Calculated properties

DFT-HSE06 gives hexagonal calcium indium nitride (Ca$_3$InN$_3$) [#176] a calculated band gap of 1.5 eV. DFT-HSE06 predicts that Zn2SiTe4 [I-4] has a calculated band gap of 1.7 eV. DFT-HSE06 predicts that monoclinic cadmium aluminum oxide (CdAl$_4$O$_7$) [#15] has a calculated band gap of 4.9 eV. DFT-HSE06 gives laurionite-type Ba(OH)I a calculated band gap of 5.2 eV. DD-RSH-CAM with spin-orbit coupling gives orthorhombic barium germanide (BaGe$_2$) [#62] a calculated band gap of 1.0 eV. In experiments on it, the band gap is 1.0 eV (orthorhombic). r²SCAN0 predicts that orthorhombic calcium vanadium oxide (Ca$_3$V$_2$O$_8$) [#64] has a calculated band gap of 6.5 eV. In experiments on Ca3V2O8 (R3c), the band gap is 3.55 eV (powder, UV-vis diffuse reflectance). G0W0 with spin-orbit coupling predicts that orthorhombic K$_2$Zn$_3$SiAs$_4$ [#21] has a calculated band gap of 1.2 eV. DD-RSH-CAM with spin-orbit coupling predicts that tetragonal AgCuZnSiTe$_4$ [#82] has a calculated band gap of 0.9 eV. G0W0 with spin-orbit coupling predicts that rhombohedral aluminum selenide (AlSe) [#160] has a calculated band gap of 2.2 eV. DFT-HSE06 gives hexagonal calcium aluminum phosphide (CaAl$_2$P$_2$) [#194] a calculated band gap of 0.8 eV. DFT-HSE06 predicts that orthorhombic Hf(SO$_4$)$_2$ [#62] has a calculated band gap of 6.2 eV. HSE06+D3 predicts that orthorhombic Ca$_2$Si [#62] has a calculated band gap of 0.5 eV. In experiments on it, the band gap is 0.9 eV (298 K). DFT-r2SCAN predicts that trigonal Y$_3$P$_2$Se [#164] has a calculated band gap of 0.0 eV. r²SCAN+rVV10 gives cubic cadmium zinc oxide (CdZn$_3$O$_4$) [#215] a calculated band gap of 0.7 eV. Experimentally, CdZn3O4 (alloy, P63mc) has a band gap of 2.46 eV (film, near-band-edge luminescence). optB86b-vdW gives monoclinic Ba-Ga compound Ba$_2$Ga [#12] a calculated band gap of 0.0 eV. DFT-r2SCAN gives PtSeS [P3m1] a calculated band gap of 0.8 eV.